Calculated properties

NiAg3In2 (space group P2/m, #10) by DFT-PBEsol (remark: without LO-TO splitting) => highest-frequency Γ mode without LO–TO splitting 181 cm-1
Sc3PtIn2 (space group P4/mmm, #123) by MACE-MPA-0 (machine-learned potential) => Hill shear modulus 29.34 GPa, E_VRH 77.38 GPa, elastic tensor component C11 104.7 GPa, elastic tensor component C12 46.59 GPa, elastic tensor component C13 65.57 GPa, elastic tensor component C33 77.21 GPa
In2B3As2Sb3 (space group Imm2, #44) by PET-MAD-S 1.6 (machine-learned potential) => volume 21.7 A^3/atom
LiO (space group P-6m2) by OFR2 => volume 8.1 A^3/atom; vs experimental value: LiO (P63/mmc): volume 8.47 Å³/atom (diffraction)
Sc2ZrZn (space group P4/mmm, #123) by DFT-PBEsol => ρλ perpendicular to the c-axis 11.89 10⁻¹⁶ Ω m², ρλ figure of merit for c-axis transport 17.52 10⁻¹⁶ Ω m², Poisson's ratio (Voigt–Reuss–Hill average) 0.273, longitudinal wave speed c_L in a polycrystal 5.137 km s⁻¹, polycrystalline transverse sound velocity 2.872 km s⁻¹, Debye temperature (elastic) 348.7 K
Rb2Sn2SbBi (space group Cm, #8) by HISS => volume 39.6 A^3/atom
ordered Sn0.25Si0.375Ge0.375 (space group Pm, #6) by DFT-HSE06 => bulk modulus 70 GPa
TiRh2Zn (space group P4/mmm) by HSEsol => volume 13.5 A^3/atom